First-principles data

- strontium carbonate (space group Imm2, orthorhombic), Si_C center, site fraction 1/8: PET-OMat-S (machine-learned potential) substitution energy -1.49 eV
- HfSi8Ti2Zr (space group Pm, monoclinic), Ta_Ti center (site 1 of 2), site fraction 1/4: GGA-PBEsol mean density of states in a window of roughly ±0.4 eV centred on EF 0.327 states/eV per atom
- MgCdZn3Te5 (space group Cm), (010) surface, 8.8 Å film: HSE06 hybrid DFT computed bandgap energy 2.68 eV
- CsScS2 (space group P63/mmc): PET-OMAD-S (machine-learned potential) bulk modulus B0 50 GPa
- Sb2SeTe2 (space group Pnma, orthorhombic), Se_i[0] center, supercell of 40 atoms: TM computed largest spacing between adjacent energy levels near the Fermi level 0.287 eV, computed energy gap between occupied and unoccupied states 0.287 eV; vs experiment: undoped Sb2SeTe2 (R-3m): band gap 0.34 eV (296 K, optical transmission)
- ReS4Se4W3 (space group Pmm2, orthorhombic): r2SCAN+rVV10 mean density of states in a window of roughly ±0.4 eV centred on EF 0.186 states/eV per atom, spin polarisation in the vicinity of the Fermi level 11.71 %, highest spin magnetic moment among all atomic sites 0.366 μ_B
- CoFe2Ni3 (010) (space group Cmmm, orthorhombic), film 10.4 angstroms in thickness: PBEsol+DMFT computed bandgap energy 0.00 eV
- AgCl5K4 (100) (space group I4, tetragonal), film 14.3 angstroms in thickness: HSE06 hybrid DFT E_surf 0.15 J m⁻²
- CaF12SrTi2 (space group R-3m, rhombohedral): HSE06 hybrid DFT density 3.677 g/cm^3, mean distance to the closest neighbouring atom 1.955 Å, length of lattice vector a 7.102 Å, unit-cell edge length c 14.00 Å, average distance d_avg from Sr to the 12 nearest atoms 2.793 Å, average distance d_avg from Ca to the 12 nearest atoms 2.629 Å
- GaPd2Y2 (101) (space group P4/mbm, tetragonal), film 11.5 angstroms in thickness: r2SCAN+D3(BJ)-ATM (remark: doubtful: it includes the strain energy of another functional's geometry) E_surf 1.42 J m⁻²
- B2 NiAl (space group Pm-3m), Zn substituting for Al, 12.5% Zn: WC mean density of states in a window of roughly ±0.4 eV centred on EF 0.478 states/eV per atom
- CoNi2AuN (space group P4/mmm): r2SCAN meta-GGA mean density of states in a window of roughly ±0.4 eV centred on EF 0.701 states/eV per atom, spin polarisation in the vicinity of the Fermi level -50.73 %, highest spin magnetic moment among all atomic sites 1.823 μ_B